DFT results

Li3NiCoMnO6 in C2, No. 5; vdW-DF2; V/N: 9.0 A^3/atom
LiClO4 in Pnma, No. 62; HSE06+D3; V/N: 11.6 A^3/atom; vs experiment: volume = 12.05 Å³/atom (diffraction)
B20 PtAl in P213, No. 198; SCAN; V/N: 14.2 A^3/atom
full-Heusler Ru2TiSi; LAK; V/N: 13.6 A^3/atom